Calculated properties

brucite-type H2FeO2
functional: DFT-HSE06
magnetization M: 0.80 μB/atom

hexagonal HfSTe (P6_3mc), 2D sheet, 4L
functional: PBE+D3(BJ)
cleavage energy: 0.44 J m⁻²

trigonal W2MoO9 (P-3m1)
functional: DFT-PBEsol
formation energy per atom: -2.11 eV per atom

trigonal GaAs (P-3m1), Si substitutional on Ga, on 1 of 18 sublattice sites
functional: DFT-r2SCAN
density of states within about 0.4 eV of the Fermi energy: 0.422 states/eV per atom

trigonal ordered SnS0.25Se1.25Te0.5 (P3m1)
functional: vdW-DF-cx
density of states within about 0.4 eV of the Fermi energy: 0.292 states/eV per atom

tetragonal Al2Pd3 (I4/mmm), neutral O interstitial defect, 25-atom supercell, Al-rich conditions
functional: DFT-PBE
E_f: -1.49 eV

rhombohedral Bi (R-3m), (0001) surface, 7.8 Å film
functional: DFT-PBEsol
E_surf: 0.27 J m⁻²
measured: Bi (phase not stated): mean surface energy = 0.55 J/m² (523 K, approximate value)

(001)-oriented cubic Fe surface (Fm-3m), 3.4 Å slab
functional: DFT (LDA)
remark: doubtful
density of states within about 0.2 eV of the Fermi energy: 2.415 states/eV per atom

Al2InGa9N12 (Cm)
functional: DFT-PBEsol
unit cell dimension a: 11.78 Å
b lattice parameter: 9.599 Å
lattice parameter c: 5.533 Å

MoSe2, Fe substitutional on Mo in a sheet, 25% Fe-doped
functional: PW91
E_vac − E_CBM: 4.79 eV

NiZnSe2 (R-3m), (11-20) surface, 3.6 Å film
functional: DFT-r2SCAN
density of states within about 0.2 eV of the Fermi energy: 0.952 states/eV per atom

Pt5S2Se8 (P-3m1)
functional: GFN1-xTB (tight binding)
density of states within about 0.4 eV of the Fermi energy: 0.335 states/eV per atom

MoNbS4, 2D sheet
functional: DFT-PBE
E_vac − EF: 6.03 eV

rhombohedral ordered SnS0.5Te0.5 (R-3m), P substitutional on S, on 1 of 7 sublattice sites
functional: DFT-r2SCAN
unit cell dimension a: 4.307 Å
lattice parameter c: 20.84 Å
mean distance between the dopant and its 6 nearest neighbours: 2.840 Å
lattice volume change on a per-atom basis: -0.902 %

(11-20)-oriented hexagonal ScCu2N2Cl surface (P-6m2), 9.5 Å slab
functional: DFT-r2SCAN
average nearest-neighbor distance ⟨dNN⟩: 2.029 Å
film thickness measured between the outermost atomic centers: 9.330 Å
minimum interatomic distance: 1.908 Å

(11-20)-oriented trigonal AuInTe2 surface (P3m1), 6.8 Å slab
functional: DFT-PBEsol
E_surf: 0.20 J m⁻²

cubic AgIr3 (Pm-3m)
functional: DFT-PBEsol
formation energy per atom: 0.48 eV per atom

MgZnO2 (P-4m2), neutral Mg-on-Zn antisite, 64-atom cell, from the pure elements
functional: DFT-PBEsol
remark: doubtful: it includes the strain energy of another functional's geometry
E_f: -2.36 eV

SiP, neutral Si antisite on the P site (site 3 of 3) in a sheet, 36-atom supercell
functional: PBEsol+D3
remark: doubtful
E_vac − E_CBM: 5.08 eV

hexagonal Ca3Hg3AsP2 (P-6)
functional: DFT-PBEsol
ρ_calc: 7.065 g/cm3
average nearest-neighbor distance ⟨dNN⟩: 2.880 Å
unit cell dimension a: 7.489 Å
lattice parameter c: 4.156 Å
mean bond length at the As site for 9-fold coordination: 3.033 Å
mean bond length at the P site for 9-fold coordination: 2.930 Å

tetragonal HfO2, N substitutional on O, on 1 of 16 sublattice sites
functional: DFT-PBE
remark: doubtful: it includes the strain energy of another functional's geometry
substitution energy E_sub: 5.38 eV

(10-10)-oriented trigonal Ga5AlN6 surface (P31m), 4.8 Å slab
functional: DFT-PBE
average nearest-neighbor distance ⟨dNN⟩: 1.876 Å
film thickness measured between the outermost atomic centers: 3.289 Å
minimum interatomic distance: 1.855 Å

monoclinic ordered Cd0.5Zn0.5ClBr (Cm)
functional: r2SCAN+D3(BJ)
effective mass of electrons: 0.33 m₀

orthorhombic Na2ZnGeO4 (C222_1)
functional: SevenNet-0 (machine-learned potential)
VRH shear modulus G: 22.68 GPa
Hill Young's modulus EH: 60.88 GPa
Voigt-Reuss-Hill Poisson ratio ν_VRH: 0.342
polycrystalline longitudinal sound velocity: 5.090 km/s
speed of sound (shear waves, polycrystal): 2.494 km/s
Debye temperature (elastic): 345.1 K

orthorhombic ordered Ta1.5Nb1.5Ga2 (Amm2)
functional: DFT-r2SCAN
density of states within about 0.4 eV of the Fermi energy: 0.358 states/eV per atom

orthorhombic Li2GeO3 (Cmc2_1)
functional: mBJ
calculated VBM–CBM gap: 5.96 eV
measured: optical gap = 6.0 eV

Ta5NbB4 (P4/m)
functional: DFT-PBEsol
calculated VBM–CBM gap: 0.00 eV

YbTlSSe (R3m), (11-20) surface, 8.4 Å film
functional: PET-OMat-S (machine-learned potential)
E_surf: 0.51 J m⁻²

Al4As3F3 (Cm), (010) surface, 5.9 Å film
functional: DFT-PBE
average nearest-neighbor distance ⟨dNN⟩: 2.068 Å
film thickness measured between the outermost atomic centers: 4.957 Å
minimum interatomic distance: 1.687 Å

MgAlB4 (Immm), (100) surface, 9.1 Å film
functional: r2SCAN+D3(BJ)
remark: doubtful: it includes the strain energy of another functional's geometry
E_surf: 3.01 J m⁻²

orthorhombic PtSi (Pnma), (100) surface, 11.2 Å film
functional: DFT-PBEsol
E_vac − EF: 5.06 eV
measured: PtSi (Pnma): work function = 5.4 eV (approximate mid-value of reported values)

MoO3-II (P21/m), sheet, 2 layers
functional: rev-vdW-DF2
effective mass of electrons: 0.61 m₀